r2SCAN gives bismuth oxyselenide (Bi$_2$O$_2$Se) (I4/mmm) a mean atomic volume of 18.6 Å³ per atom. In the lab, Bi2O2Se (I4/mmm) shows a volume of 18.49 Å³/atom (diffraction).
rVV10 predicts that BiSbSe$_2$Te (Cm) (remark: doubtful: the gap is so narrow that the bands may be inverted) has an electron band mass of 0.19 m_e.
PET-OMAD-S (machine-learned potential) predicts that V$_2$Pt$_3$Zn (P4/mmm) has a bulk modulus K of 227 GPa.
PBEsol gives Ti$_6$PtAl (Pm$\bar{3}$) a lowest optical phonon frequency at Γ (imaginary shown as negative) of 124.6 1/cm.
r2SCAN gives Li2PtH6 (Fm-3m) (+3.6% biaxial strain in the (001) plane, other dimensions held) a static dielectric constant of 17.7.
r2SCAN predicts that Sc2InAl2N5 (R-3m) has a lowest optical phonon frequency at Γ (imaginary shown as negative) of 102.2 1/cm and an in-plane (⊥ c) lattice thermal conductivity at room temperature of 12.26 W m-1 K-1.
LDA (VWN) gives Mg6CdZn (I4/mmm) a N(E) within ~0.2 eV of E$_F$ of 0.384 states/eV per atom.
HSEsol predicts that WPtNi (I4mm) has a N(E) within ~0.2 eV of E$_F$ of 0.562 states/eV per atom and a mean magnitude of the group velocity on the Fermi surface of 5.855 10⁵ m/s.
HSE06+D3(BJ) gives PdSnTe$_4$ (C2/m) a mean atomic volume of 26.5 Å³ per atom.
MACE-MPA-0 (machine-learned potential) gives NaICl$_2$ (C2/c) a lowest optical phonon frequency at Γ (imaginary shown as negative) of 34.53 1/cm.
PBEsol gives ZnGa$_2$Se$_2$Te$_2$ (P1) a bulk modulus K of 38 GPa.
r2SCAN gives Zn4InGaO7 (P63/mmc) (+1.2% biaxial strain in the (0001) plane) (remark: without LO-TO splitting) a maximum zone-center phonon frequency (no LO-TO splitting) of 634 1/cm.
PBEsol gives ordered ZrTaAl$_{0.75}$Ga$_{0.25}$ (Amm2) a theoretical bandgap of 0.00 eV.
r2SCAN gives Hf2NbVN2 (Pm) a formation energy of -1.15 eV atom⁻¹.
optB88-vdW gives Pb$_3$SnSeTe$_3$ (P4/mmm) a formation energy of -0.48 eV atom⁻¹.
LDA gives LaScAg2F8 (I4/mmm) (remark: doubtful: it includes the strain energy of another functional's geometry) a formation energy of -3.09 eV atom⁻¹.
PBEsol gives Cu$_2$ZrP$_2$ (P$\bar{3}$m1) (uniaxial [0001] strain of +3%) a mean atomic volume of 15.2 Å³ per atom.
rVV10 predicts that cinnabar-type mercury selenide has a formation energy of -0.14 eV atom⁻¹. In the lab, HgSe (F-43m) shows a formation enthalpy of -43.3 kJ/mol.
PET-OMAD-S (machine-learned potential) predicts that In4Ga3N3As4 (R3m) has a formation energy of 0.01 eV atom⁻¹.
PBEsol predicts that cadmium fluoride (CdF$_2$) (P4$_2$/mnm) has an ε$_∞$ (isotropic average) of 2.641, a directionally averaged long-wavelength refractive index of 1.625 and a n$_e$ − n$_o$ of 0.044. As measured, CdF2 (Fm-3m) has an electronic permittivity of 2.4 and a refractive index of 1.56 (at 589 nm, 298 K).
r2SCAN gives ordered In$_{0.4}$Al$_{0.6}$As$_{0.8}$Sb$_{0.2}$ (R3m) a direction-averaged hole mass m$_h$ (harmonic mean) of 0.208 m_e.
r2SCAN gives TlPbBr$_3$ (R3c) an ε$_∞$ (isotropic average) of 4.401 and a directionally averaged long-wavelength refractive index of 2.098.
HSE06 gives RuNiGaMg (Pmmm) a speed of sound (shear waves, polycrystal) of 3.383 km s⁻¹ and a Debye temperature (elastic) of 472.4 K.
PET-OMAD-S (machine-learned potential) gives LiTiPdIn (F-43m) a bulk modulus K of 110 GPa.
MACE-MPA-0+D3(BJ) (machine-learned potential) gives A-type yttrium oxide ([0001]–[11$\bar{2}$0] shear strain: +1.8%) a strain energy E$_s$ of 1.211 meV atom⁻¹ and a stress in shear of 1.586 GPa.
PBEsol gives La$_2$PSe (P4/mmm) a bulk modulus K of 80 GPa.
PBEsol+U gives PbHfO3 (Ima2) a mean atomic volume of 15.0 Å³ per atom. Measurements on PbHfO3 (Pbam) find a volume of 14.10 Å³/atom (100 K, diffraction).
r2SCAN gives CdZn5Te6 (P3m1) a mean atomic volume of 29.7 Å³ per atom.
HSE06 predicts that LiAg$_2$SbS$_4$ (I$\bar{4}$) (uniaxial [110] strain of -1%) has a mean atomic volume of 23.5 Å³ per atom.
HSE06 predicts that WNbC$_2$ (Pmm2) has a mean atomic volume of 10.8 Å³ per atom.
TM gives Zr$_3$TiC (Pm$\bar{3}$m) a N(E) within ~0.2 eV of E$_F$ of 1.280 states/eV per atom.
HSE06 gives Cd$_3$SnS$_4$ (P4/mmm) an elastic modulus C$_{33}$ of 130.7 GPa, an elastic modulus C$_{44}$ of 30.44 GPa, an isotropic Poisson ratio (VRH) of 0.302, an aggregate compressional wave velocity V$_P$ of 4.498 km s⁻¹, a speed of sound (shear waves, polycrystal) of 2.397 km s⁻¹ and a Debye temperature (elastic) of 287.7 K.